With r²SCAN+rVV10, we obtain for HgGeO3 (C2/m) (remark: doubtful: it includes the strain energy of another functional's geometry) a formation energy from the elements of -1.19 eV per atom.
With DFT-PBEsol, we obtain for SrSiAs (R3) a unit cell dimension a of 9.749 Å, a cell length c of 10.99 Å, a ρ_calc of 4.200 g/cm3 and an average nearest-neighbor distance of 2.676 Å.
Calculations on ordered Sn0.5Si0.5C (P6_3mc) (+1.5% shear strain between [1-100] and [0001]) with DFT-PBEsol yield a theoretical E_g^dir of 2.123 eV.
With DFT-PBE, we obtain for LuFe4B (P6/mmm) a largest atomic spin magnetic moment of 2.460 Bohr magnetons.
Calculations on ordered Zr0.5Ti0.5Si2 (Amm2) (+1% biaxial strain in the (001) plane) with DFT-PBEsol yield a theoretical E_gap of 0.00 eV.
In experiments on SrTiO3 (Pm-3m), the formation enthalpy is -398.9 kcal/mol. Calculations on cubic perovskite SrTiO3 (started as Pm-3m) with revPBE (remark: doubtful: it includes the strain energy of another functional's geometry) yield a formation energy from the elements of -2.93 eV per atom.
With DFT-PBEsol, we obtain for ordered Hf0.5Ti0.5Te2 (Cmmm) a volume of 29.1 Å^3/atom.
With DFT (LDA), we obtain for ordered Sn0.25Ge0.375Si0.375 (R3m) an average DOS within approximately ±0.2 eV of the Fermi level of 0.051 states/eV per atom.
Calculations on MgZnF4 (Cmmm) (-0.8% uniaxial strain along [010]) with DFT (LDA) yield a lowest zone-center optical phonon frequency (negative if imaginary) of 45.20 cm-1.
As measured, MgTe (P63mc) has a volume of 33.00 Å³/atom (diffraction). Calculations on wurtzite MgTe with PET-MAD-S 1.6 (machine-learned potential) yield a volume of 33.8 Å^3/atom.
When unstrained C (Fd-3m) is measured, the volume is 5.67 Å³/atom (293 K, diffraction). With PET-MAD-S 1.6 (machine-learned potential), we obtain for cubic diamond (C) (-0.5% biaxial strain in the (001) plane) a volume of 5.6 Å^3/atom.
With RPBE, we obtain for ordered Hf0.5Zr0.5Ge0.5Sn0.5O4 (I-4) (remark: doubtful) a m_h* (harmonic average over directions) of 3.323 m_0.
Calculations on YScV2O6 (P-3m1) (no spin) with WC (remark: doubtful: it includes the strain energy of another functional's geometry) yield an energy relative to the solution obtained from ferromagnetic initial spins of 244.8 meV per V atom.
Experiment gives BaO (Fm-3m) a C44 of 35.5 GPa (single crystal, 293 K, ultrasonic). Calculations on rock-salt BaO (Fm-3m) with DFT-PBE yield an elastic constant C44 of 36.43 GPa.
With DFT-PBE, we obtain for an ultrathin sheet of VSnS4 (+2% uniaxial strain in its plane, at right angles to a shortest lattice vector) an E_vac − E_F of 5.94 eV.
Calculations on Pb3SnNb2O9 (P4/mmm) (on the lattice of Pb3SnTi2O9) with DFT-PBEsol yield an average DOS within approximately ±0.4 eV of the Fermi level of 0.273 states/eV per atom.
Calculations on PdGe (Pmma) with DFT-r2SCAN (remark: doubtful) yield an avg. Fermi velocity v_F of 6.857 10⁵ m/s.
Calculations on TiSiC2 (P63mc) (-4.5% uniaxial strain along [1-100], other dimensions held) with SevenNet-l3i5 (machine-learned potential) yield a lowest zone-center optical phonon frequency (negative if imaginary) of 70.31 cm-1.
With DFT-r2SCAN, we obtain for Be4ReGa (F-43m) (+3% uniaxial strain along [111]) an average DOS within approximately ±0.2 eV of the Fermi level of 0.476 states/eV per atom.
With DFT-HSE06, we obtain for Pb3Hg2ZnTe6 (P3m1) a theoretical E_g^dir of 0.826 eV.
In experiments on AuAgCd2 (Fm-3m), the volume is 18.35 Å³/atom (diffraction). Calculations on AuAgCd2 (Fm-3m) with DFT-PBE yield a volume of 19.4 Å^3/atom.
With WC, we obtain for ordered In0.75Ga0.25Te0.5Se0.5 (F222) (at 4.5 GPa) a volume of 24.2 Å^3/atom.
With DFT-PBE, we obtain for TiMoCoAl5 (P4/mmm) (+1% uniaxial strain along [100]) a volume of 14.7 Å^3/atom.
Calculations on Fe2SbTe (P-6m2) (-0.8% uniaxial strain along [0001]) with DFT-HSE06 yield a magnetic moment per atom of 1.12 μB per atom.